Computed values

| Crystal | Symmetry | System | lab value | Functional | Remark | Result |
|---|---|---|---|---|---|---|
| YZrCu2 | Amm2 | - | - | PET-MAD-S 1.6 (machine-learned potential) | - | shear modulus (Hill average) 22.33 GPa; Young's modulus (Hill average) 61.20 GPa; Poisson's ratio (Hill average) 0.370; longitudinal speed of sound in a polycrystal 4.072 km/s; transverse speed of sound in a polycrystal 1.847 km/s; elastic Debye temperature 230.4 K |
| ScRh2PtB | P4/mmm | - | - | PET-OMat-S (machine-learned potential) | without LO-TO splitting | highest zone-center phonon frequency 611 cm-1 |
| orthorhombic GaSc2AlN4 | Pmmm | - | - | SevenNet-0 (machine-learned potential) | - | shear modulus (Hill average) 138.9 GPa; Young's modulus (Hill average) 345.9 GPa; Poisson's ratio (Hill average) 0.245; longitudinal speed of sound in a polycrystal 9.227 km/s; transverse speed of sound in a polycrystal 5.364 km/s; elastic Debye temperature 811.0 K |
| WRu2Cu | Fm-3m | - | - | DFT-LDA | - | volume 13.4 Å³/atom |
| monoclinic Li2SiTe3 | Cc | - | - | DFT (PBEsol) | - | bulk modulus 22 GPa |
| hexagonal Sc3Y2GaN6 | P-6m2 | - | - | vdW-DF2 | doubtful: it includes the strain energy of another functional's geometry | formation energy -1.69 eV/atom |
| rhombohedral CsKCl2 | R-3m | - | - | PBEsol+D3(BJ) | - | calculated smallest direct gap 3.199 eV |
| hexagonal PtZn2Si | P6_3/mmc | - | - | r2SCAN meta-GGA | - | formation energy -0.35 eV/atom |
| β-stannous telluride | - | under uniaxial strain of -2.25% in the [001] direction, other dimensions fixed | - | vdW-DF3-opt1 | - | lowest optical phonon at the zone centre (negative if imaginary) 14.34 cm⁻¹ |
| Ta3HfW2 | P4/mmm | - | - | optB86b-vdW | - | volume 17.7 Å³/atom |
| rhombohedral Li2MgZnH6 | R3 | at p = 3 GPa | - | r²SCANh | - | calculated smallest direct gap 4.088 eV |
| CsRbYInO4 | P2/m | - | - | DFT (PBEsol) | - | bulk modulus 89 GPa |
| orthorhombic H2HgNCl | Pmma | uniaxial strain ε = +1% along [010] | - | optB86b-vdW | - | calculated band gap 2.52 eV |
| tetragonal NaCuC2 | P4/mmm | uniaxial strain ε = -0.5% along [100] | - | DFT (PBEsol) | - | volume 16.9 Å³/atom |
| tetragonal Hg2GeSiAs4 | I-4 | uniaxial strain ε = +2% along [001] | - | PET-OMat-S (machine-learned potential) | - | energy relative to the unstrained cell 1.472 meV/atom; uniaxial stress, positive in tension 0.918 GPa |
| cubic antiperovskite Ca3SnO | - | +0.75% (110) biaxial strain | - | r²SCAN0 | - | calculated band gap 1.22 eV |
| monoclinic Cs3KAu2P2 | Pm | - | - | r2SCAN meta-GGA | - | lattice constant a 6.427 Å; lattice constant b 6.600 Å; lattice constant c 6.755 Å; density 5.498 g/cm³; mean distance to the nearest neighbour 2.986 Å; β of the conventional cell 109.6 ° |
| rhombohedral Pb2In2STe4 | R3m | - | - | r2SCAN meta-GGA | doubtful: it includes the strain energy of another functional's geometry | formation energy -0.42 eV/atom |
| Mg2Ge2P3As | C2 | - | - | SevenNet-l3i5+D3(BJ) (machine-learned potential) | - | formation energy -0.28 eV/atom |
| orthorhombic barium disulfide | Immm | +2.4% (010) biaxial strain | unstrained BaS2 (C2/c): volume = 29.04 Å³/atom (diffraction) | r2SCAN meta-GGA | - | volume 31.5 Å³/atom |
| orthorhombic Li2H6SO3 | Amm2 | - | - | r²SCAN+D3(BJ) | - | highest zone-centre vibration of the computed cell 3664 cm⁻¹ |
| CoCN2 | P63/mmc | -2% biaxial strain in the (0001) plane | - | optB86b-vdW | - | density of states within about 0.2 eV of the Fermi level 0.359 states/eV per atom; energy relative to the unstrained cell 5.732 meV/atom; mean in-plane stress, positive in tension -4.990 GPa |
| CoMo | Pm-3m | - | - | HSE06 hybrid DFT | not the ground state | volume 13.5 Å³/atom |
| tetragonal Cs4TlBr5 | I4 | - | - | HLE16 | doubtful | mean electron effective mass 1.02 m_e |
| In2Ga5N7 | I-4m2 | - | - | HSE03+SOC | - | calculated band gap 1.66 eV |
| monoclinic MoW3O12 | Pm | biaxially strained by +1.6% in the (001) plane, cell otherwise fixed | - | HSE06 hybrid DFT | without LO-TO splitting | highest zone-center phonon frequency 1044 cm-1 |
| hexagonal BaCuSn | P-6m2 | - | - | SevenNet-0 (machine-learned potential) | - | formation energy -0.44 eV/atom |
| rhombohedral In7As4Sb3 | R3m | - | - | HSE06 hybrid DFT | - | calculated band gap 0.00 eV |
| Rb3Cd2Cl7 | I4/mmm | - | - | SevenNet-0 (machine-learned potential) | - | volume 31.5 Å³/atom |
| orthorhombic LaScPt2 | Amm2 | lattice fixed to that of LaYPt2 | - | r2SCAN meta-GGA | - | density of states within about 0.2 eV of the Fermi level 0.724 states/eV per atom; mean Fermi velocity 3.873 10⁵ m/s |
| hexagonal Ba2Ga3Si | P-6m2 | - | - | DFT (PBEsol) | - | calculated band gap 0.00 eV |
| IrSi2 | P-62m | - | - | HSE06 hybrid DFT | - | calculated band gap 0.00 eV |